Simulation summary

MoNi3 (Pmmm) | PET-OMat-S (machine-learned potential) | volume: 11.9 Å³/atom; vs experiment: MoNi3 (Pmmn): volume 11.90 Å³/atom (diffraction)
ScBiAs2Se4Te2 (Cm) | MS0 | mean electron mass: 0.21 m_e
YSbO2F2 (P-4m2) | SevenNet-0 (machine-learned potential) | energy of formation: -2.67 eV/atom
PbSi5C6 (C222) | LDA | mean electron mass: 0.38 m_e
Ga5PAs4 (R3m) | PET-OMAD-S+D3(BJ) (machine-learned potential) | elastic constant C44: 33.90 GPa | Poisson's ratio (Hill average): 0.273 | Vickers hardness (empirical estimate): 5.894 GPa | longitudinal speed of sound in a polycrystal: 4.883 km/s | transverse speed of sound in a polycrystal: 2.727 km/s | elastic Debye temperature: 325.1 K
Sr3In4O9 (R3) | SevenNet-0 (machine-learned potential) | bulk modulus: 117 GPa
stannite Cu2ZnSiTe4, +2.4% equibiaxial strain in (100) | HISS+SOC | calculated band gap: 1.14 eV; vs experiment: unstrained Cu2ZnSiTe4 (tetragonal, I-42m): band gap 1.47 eV
Nb4InGaC2 (P-6m2) | PBEsol (remark: without LO-TO splitting) | top optical phonon: 652 cm-1
VSnO2 (R-3m) | r²SCAN | volume: 13.5 Å³/atom
Cd2Pb3S3Se2 (Imm2) | r2SCAN+rVV10 | calculated smallest direct gap: 1.145 eV
RuAl2 (I4/mmm), +0.75% axial strain in the [001] direction | AM05+SOC | energy relative to the unstrained cell: 0.516 meV/atom | uniaxial stress, positive in tension: 1.641 GPa
MgZnSe2 (R3m), -1.5% biaxial strain in the (0001) plane | PBEsol | volume: 23.8 Å³/atom
TiWAl (P63/mmc) | PBEsol | volume: 15.3 Å³/atom
SrMn2P2 (P-3m1) | PBEsol+SOC | calculated band gap: 0.00 eV
La2Ag3Cu (Cm) | LDA | density of states within about 0.2 eV of the Fermi level: 0.735 states/eV per atom
Nb2S (P4/nmm), +3% uniaxial strain along [110] | GFN1-xTB (tight binding) (remark: doubtful: it relaxed to a cell whose proportions differ from the given one's by over 8%) | volume: 17.2 Å³/atom
K2GeMoN4 (I-4) | DD-r2SCANH | calculated smallest direct gap: 4.275 eV
CoNi2Al3 (P4/mmm) | LDA | calculated band gap: 0.00 eV
MgAg2SiS4 (I-42m) | vdW-DF3-opt1 | energy of formation: -0.74 eV/atom
Hf3NbCN3 (Pmmm), on the lattice of Hf3ZrCN3 | r²SCAN | density of states within about 0.2 eV of the Fermi level: 0.303 states/eV per atom
Hf3S3Se2Te (Cm) | TM (remark: doubtful: it includes the strain energy of another functional's geometry) | energy of formation: -1.43 eV/atom
Al3PAs2 (Imm2) | PBEsol+D3(BJ) | hole mass (harmonic mean over directions): 0.273 m_e
La3AsS2 (Immm) | PBEsol | bulk modulus: 83 GPa
KRbNaInF6 (F-43m) | r2SCAN+D3(BJ) | calculated band gap: 6.53 eV